## PtPdSi₂ (No. 31), uniaxial [010] strain of +1%
PBE results
mean atomic volume: 15 A^3/atom

## PbSnO₂Te (No. 107)
PBEsol results
mean atomic volume: 19 A^3/atom

## 6H-carborundum (No. 186), P63mc symmetry prior to optimization
PBE results
mean atomic volume: 10 A^3/atom
measured: volume 10.36 Å³/atom (6-layer polytype, diffraction)

## CsRbSn2Br6 (P4/mmm)
LAK results
mean atomic volume: 41 A^3/atom

## rutile SnO2 (P42/mnm), +1.5% biaxial strain in the (110) plane
LDA results
mean atomic volume: 12 A^3/atom
measured: unstrained SnO2 (P42/mnm): volume 11.92 Å³/atom (diffraction)

## KLaSn2O6 (P4/mmm), -1.5% uniaxial strain along [001]
PBEsol results
mean atomic volume: 13 A^3/atom

## Ca₂SnPI₃ (No. 123)
PET-OMat-S (machine-learned potential) results
mean atomic volume: 35 A^3/atom

## K₄ZnP₂ (No. 20)
PET-OMAD-S+D3(BJ) (machine-learned potential) results
mean atomic volume: 28 A^3/atom
measured: K4ZnP2 (R-3m): volume 34.53 Å³/atom (diffraction)

## Zn₆CN₂Te (No. 31)
PBE results
mean atomic volume: 20 A^3/atom

## Si3Sb4 (Fd-3m)
PBEsol results
mean atomic volume: 26 A^3/atom

## bromellite (beryllium monoxide), biaxially strained by -0.5% in the (0001) plane
Tersoff (force field) results
mean atomic volume: 7 A^3/atom
measured: unstrained BeO (P63mc): volume 6.90 Å³/atom (diffraction)

## HfTa₂TiO₈ (No. 6), P = 8 GPa
r2SCAN results
mean atomic volume: 11 A^3/atom